Computed values

Compound	Space group	Theory	V/N [Å3/atom]	experiment
tetragonal FePd$_9$Ga$_2$	P4/mmm, no. 123	r2SCAN meta-GGA	14.6	-
monoclinic SrC	C2/m, no. 12	r2SCAN+rVV10	27.6	-
Fr2RaI4	C2/m	r2SCAN+rVV10	53.2	-
monoclinic MgSi	P2$_1$/m, no. 11	r2SCAN meta-GGA	18.9	-
rhombohedral Rh$_3$B$_2$	R$\bar{3}$c, no. 167	r2SCAN meta-GGA	11.4	-
SrLaPt	P4/mmm	r2SCAN meta-GGA	35.7	-
orthorhombic Ta$_6$V$_5$Ru	Immm, no. 71	r2SCAN meta-GGA	15.8	-
monoclinic Rb$_3$Ce$_2$PaSe$_6$	C2/m, no. 12	r2SCAN+rVV10	32.5	-
hexagonal Zr$_6$MnAs$_2$	P$\bar{6}$2m, no. 189	r2SCAN meta-GGA	19.9	-
V4AlC2	Cmcm	r2SCAN meta-GGA	11.3	-
tetragonal SrRu$_2$Zn$_2$B	P4/mmm, no. 123	r2SCAN meta-GGA	16.7	-
Li2PbCeBr8	P-1	r2SCAN+rVV10	31.5	-
orthorhombic SrF	Fddd, no. 70	r2SCAN meta-GGA	26.5	-
tetragonal MoMn$_2$Pd$_9$	P4/mmm, no. 123	r2SCAN meta-GGA	14.9	-
monoclinic Nb$_3$WSe$_8$	Cm, no. 8	r2SCAN+rVV10	21.9	-
orthorhombic CoNi$_5$	Cmmm, no. 65	r2SCAN meta-GGA	10.6	-
monoclinic Li$_2$UZr$_2$Se$_6$	C2/m, no. 12	r2SCAN meta-GGA	23.6	-
La2TiPt4Si3	P-4m2	r2SCAN meta-GGA	18.7	-
orthorhombic V$_4$Mo$_3$Rh	Pmmm, no. 47	r2SCAN meta-GGA	14.1	-
CoRhTe4	P21/c	r2SCAN meta-GGA	22.6	-
rhombohedral CdMn$_3$I$_8$	R$\bar{3}$m, no. 166	r2SCAN+U+rVV10	34.5	-
monoclinic RbMnFe$_2$Cl$_8$	C2/m, no. 12	r2SCAN+U+rVV10	27.0	-
HfTiGe4	Amm2	r2SCAN meta-GGA	17.0	-
WBrCl3	P-1	r2SCAN+U+rVV10	25.9	-
ZrRuPtZn	F-43m	r2SCAN meta-GGA	15.8	-
orthorhombic Zr$_6$FeRh$_5$	Cmmm, no. 65	r2SCAN meta-GGA	17.5	-
orthorhombic La$_2$Pd$_3$Si$_3$	Pmmn, no. 59	r2SCAN meta-GGA	19.8	-
cubic Cr$_2$Co$_{21}$B$_6$	Fm$\bar{3}$m, no. 225	r2SCAN meta-GGA	9.7	-
Cr2VS4	Pbam	r2SCAN meta-GGA	16.9	-
orthorhombic C$_5$H$_7$Cl$_2$N$_5$	Pnma, no. 62	r2SCAN+rVV10	10.5	volume = 10.73 Å³/atom (150 K, diffraction)
La2ScAu3Al4	P-4m2	r2SCAN meta-GGA	21.7	-
orthorhombic MgAg$_2$Zn$_{10}$	Fmmm, no. 69	r2SCAN meta-GGA	15.8	-